LiIrGa2 (Fm-3m): calculated and measured properties

Electron-phonon coupling. Calculations give 0.813 with DFT-PBEsol, 0.893 with DFT-r2SCAN and 0.8 with linear response in PBEsol. In the lab it is 0.57 (polycrystal, by McMillan's formula, inverted McMillan formula from Tc and the Debye temperature).

Band gap. Calculations give 0.00 eV with vdW-DF-C09, 0.00 eV with DFT-r2SCAN, 0.00 eV with optB86b-vdW, 0.00 eV with DFT-PBE, 0.00 eV with DFT-HSE06, 0.00 eV with WC, 0.00 eV with r2SCAN+rVV10, 0.00 eV with r2SCAN+SOC, 0.00 eV with PW91, 0.00 eV with DFT-PBEsol, 0.00 eV with DFT (LDA), 0.00 eV with optB88-vdW, 0.00 eV with AM05 and 0.00 eV with rSCAN. Measurements give 0 eV (a metal, no gap).

Debye temperature. Calculations give 286 K with DFT-r2SCAN. Experiment gives 277 K (polycrystal, calorimetric, T³ term of the low-temperature heat capacity).